We ran PBEsol+D3(BJ) on CaCu2GaAl (No. 119) and found that its V/N is 16.6 A^3/atom.
We ran LAK on LaCoSi3 (No. 107) and found that its V/N is 17.0 A^3/atom.
We ran HSE06 on Cd8S3Se5 (R3m) and found that its V/N is 27.6 A^3/atom.
We ran r2SCAN on B4PAsSb2 (No. 38) and found that its V/N is 15.2 A^3/atom.
We ran PBEsol on MgCdAg2Sc2Te6 (No. 1) and found that its V/N is 33.1 A^3/atom.
When InGa2Al3P6 (P-4m2) (at 1.5 GPa) is calculated with LAK, the V/N is 21.4 A^3/atom.
We ran PET-OMAD-S (machine-learned potential) on Ta3Mo (No. 123) and found that its V/N is 17.0 A^3/atom.
When TaAu (No. 123) is calculated with WC, the V/N is 17.0 A^3/atom.
We ran PBEsol on RbIrS2 (No. 160) and found that its V/N is 20.7 A^3/atom.
When AlSiS3 (No. 12) is calculated with PET-MAD-S 1.6+D3(BJ) (machine-learned potential) (remark: doubtful: it relaxed to a cell whose proportions differ from the given one's by over 8%), the V/N is 19.6 A^3/atom.
When Cr2Sn (No. 139) is calculated with mBEEF, the V/N is 13.9 A^3/atom.
We ran SevenNet-0 (machine-learned potential) on C15 NbCo2 and found that its V/N is 12.8 A^3/atom. As measured, it has a volume of 12.95 Å³/atom (diffraction).
When TiTa (No. 11) is calculated with PBEsol, the V/N is 17.1 A^3/atom.
When TaWV2S8 (No. 25) (+2.4% (010) biaxial strain) is calculated with rVV10, the V/N is 19.4 A^3/atom.
We ran MACE-MPA-0 (machine-learned potential) on ordered Co5Si0.5Ge0.5 (No. 12) and found that its V/N is 11.0 A^3/atom.
We ran Stillinger-Weber (force field) on wurtzite CdSe (P63mc) (at 0.5 GPa) and found that its V/N is 27.4 A^3/atom. In the lab, CdSe (P63mc) at ambient pressure shows a volume of 28.05 Å³/atom (diffraction).
When LiNbOsSn (F-43m) is calculated with PBEsol, the V/N is 15.6 A^3/atom.
We ran r2SCAN on Co6ZnGaSn4 (P6/mmm) (remark: doubtful) and found that its V/N is 16.4 A^3/atom.
We ran PET-OMat-S (machine-learned potential) on ScTa2Zn6 (No. 191) and found that its V/N is 16.0 A^3/atom.
We ran r2SCAN on TaCo (No. 221) (remark: not the ground state) and found that its V/N is 14.5 A^3/atom.
We ran PBEsol on CdZnGe2Bi4 (No. 82) and found that its V/N is 32.7 A^3/atom.
When CaLaIn4 (No. 44) is calculated with PBEsol, the V/N is 26.9 A^3/atom.
We ran PBEsol on Ba2CuO2F (R-3m) (-1% biaxial strain in the (0001) plane) and found that its V/N is 20.9 A^3/atom.
When orthorhombic perovskite YScO3 is calculated with SCAN+rVV10, the V/N is 12.2 A^3/atom.
We ran PBEsol on Heusler TiCo2Sn and found that its V/N is 13.5 A^3/atom. Experimentally, TiCo2Sn (Fm-3m) has a volume of 13.91 Å³/atom (diffraction).
We ran r2SCAN on LaYPd2 (No. 123) and found that its V/N is 23.0 A^3/atom.
We ran r2SCAN+D3(BJ) on AuPt2Zn (No. 119) (-3% (001) biaxial strain) and found that its V/N is 15.0 A^3/atom.
We ran r2SCAN on Zn2ScSn (No. 123) and found that its V/N is 18.3 A^3/atom.
When KCoSe2 (No. 160) is calculated with PET-OMat-S (machine-learned potential), the V/N is 21.8 A^3/atom.
When V8Ir (No. 139) is calculated with MACE-MPA-0 (machine-learned potential), the V/N is 13.5 A^3/atom.
When CaPtGe (Imm2) (at 4.5 GPa) is calculated with HSE06, the V/N is 19.0 A^3/atom. In the lab, CaPtGe (Pnma) at ambient pressure shows a volume of 19.59 Å³/atom (diffraction).
When Rb3NaCuI5 (No. 44) is calculated with AM05, the V/N is 40.1 A^3/atom.